DFT results

compound & symmetry & system & functional & computed band gap [eV] & lab value \\
\hline
Ta2P2TeSe & C2 & - & DFT-r2SCAN & 0.00 & - \\
rhombohedral Al2Ga5SbAs6 & R3m & - & DFT-HSE06 & 0.57 & - \\
hexagonal zinc telluride & P6_3mc & strained +1.12% in shear between [0001] and [1-100] & GW (G0W0 from r²SCAN) & 2.52 & ZnTe (P63mc): band gap 2.3 eV (nanostructure, micro-photoluminescence of single nanowires at room temperature) \\
zinc-blende CdS & F-43m & - & DD-PBE0 & 2.11 & band gap 2.42 eV (sphalerite, 298 K) \\
tetragonal GaHg2CuSe4 & I-4 & - & DFT-HSE06 & 0.47 & - \\
tetragonal AuK2Cs2Cl3 & P4/mmm & - & DFT-PBEsol & 3.24 & - \\
trigonal Zn6S2SeTe3 & P3m1 & - & DFT-HSE06 & 1.28 & - \\
tetragonal ordered Cd0.5Zn0.5Sc & P4/mmm & - & HISS+SOC & 0.00 & - \\
tetragonal ordered Cs3Au2Br0.5Cl0.5 & I4/mmm & - & DD-RSH-CAM & 2.58 & - \\
tetragonal GaLi2BS4 & I-4 & - & PBEsol0 & 4.59 & - \\
chalcopyrite ZnSiP2 & I-42d & - & HSEsol & 1.88 & band gap 2.17 eV (chalcopyrite) \\
monoclinic ScSb2Se2S2Br & C2/m & uniaxially strained by +2% along [010], zero transverse strain & DD-r²SCANH & 1.93 & - \\
monoclinic ordered MoIn0.5Ga0.5O3 & Pm & - & rev-vdW-DF2+U & 0.00 & - \\
orthorhombic Ga2SrS2Se2 & Cccm & - & optB88-vdW & 2.05 & - \\
tetragonal SnAgNaMgS4 & I-4 & [001] axis strained uniaxially by +2.4% & DFT-HSE06 & 2.61 & - \\
rhombohedral ordered In0.2Al0.8As0.2Sb0.8 & R3m & - & DFT-r2SCAN & 0.30 & - \\
tetragonal Ti2SiC & P4/mmm & [100] axis strained uniaxially by +1% & DFT-r2SCAN & 0.00 & - \\
titania(B) & - & strained +0.75% in shear between [001] and [010] & HISS & 5.14 & TiO2 (TiO2 (B), C2/m): band gap 3.0 eV (n-type) \\
Hf2VMo2 & R-3m & +1.2% uniaxial strain along [11-20] & DFT-PBEsol & 0.00 & - \\
hexagonal hafnium monosulfide & P6_3/mmc & - & HSEsol & 0.00 & - \\
LaPdGe & P63/mmc & - & HSE03+SOC & 0.00 & - \\
LuInV2O8 & I-4 & - & BEEF-vdW & 1.93 & - \\
LiYSn2 & I4/mmm & - & DFT-HSE06 & 0.00 & - \\
tetragonal Zr2LaN3 & I4/mmm & - & r²SCAN+SOC & 0.00 & - \\